DFT results

compound, symmetry, system, experiment, functional, result
WRuO5, #38, "+1.5% biaxial strain in the (100) plane, other dimensions held", -, DFT-PBEsol, mean nearest-neighbor separation 1.890 Å; shortest O nearest-neighbour distance 1.800 Å; largest O–ligand distance in the first coordination shell 2.106 Å
V3Al3N8, #146, -, -, LAK, theoretical minimum direct energy gap 0.573 eV
ZnSnS2, #160, "+2.4% biaxial strain in the (0001) plane, other dimensions held", -, HSE06@PBE, theoretical minimum direct energy gap 1.406 eV
Sc2YN3, #63, -1.5% uniaxial strain along [010], -, PET-OMat-S (machine-learned potential), volume 15 Å^3/atom
MoTiTaP3, #156, -, -, PET-OMat-S (machine-learned potential), formation enthalpy -0.9 eV/atom
CdSSe4, #31, "+1.6% uniaxial strain along [100], other dimensions held", -, r2SCAN+D3(BJ), hole effective mass (harmonic mean over directions) 0.548 m₀; strain-induced change in total energy 1.220 meV/atom; tension-positive uniaxial stress 0.893 GPa
BiSnSbS4, -, sheet, -, DFT-PBEsol, theoretical minimum direct energy gap 0.829 eV
HfSi3C2Ge2, #156, -, -, PET-OMAD-S (machine-learned potential), formation enthalpy 0.1 eV/atom
Cd2SSe, P4/mmm, at 6 GPa, -, DFT (LDA), length of lattice vector a 3.785 Å; c 5.363 Å; volumetric mass density 7.257 g/cm³; mean nearest-neighbor separation 2.677 Å; shortest Cd nearest-neighbour distance 2.677 Å; largest Cd–ligand distance in the first coordination shell 2.682 Å
tetragonal SnTiO3, P4mm, -, "SnTiO3 (R-3): band gap 1.82 eV (powder, diffuse reflectance)", DFT-PBE, theoretical band-gap energy 0.9 eV
PbSiO4, #20, -, -, HSE06@PBE, theoretical band-gap energy 2.9 eV
MgGeN2, #156, +1% biaxial strain in the (0001) plane, "unstrained MgGeN2 (Pna21): density 4.41 g/cm³ (X-ray density, X-ray powder diffraction)", DFT-PBEsol, length of lattice vector a 3.241 Å; c 5.343 Å; volumetric mass density 4.268 g/cm³; mean nearest-neighbor separation 1.883 Å; largest N–ligand distance in the first coordination shell 2.149 Å; out-of-plane strain normal to (0001) -0.489 %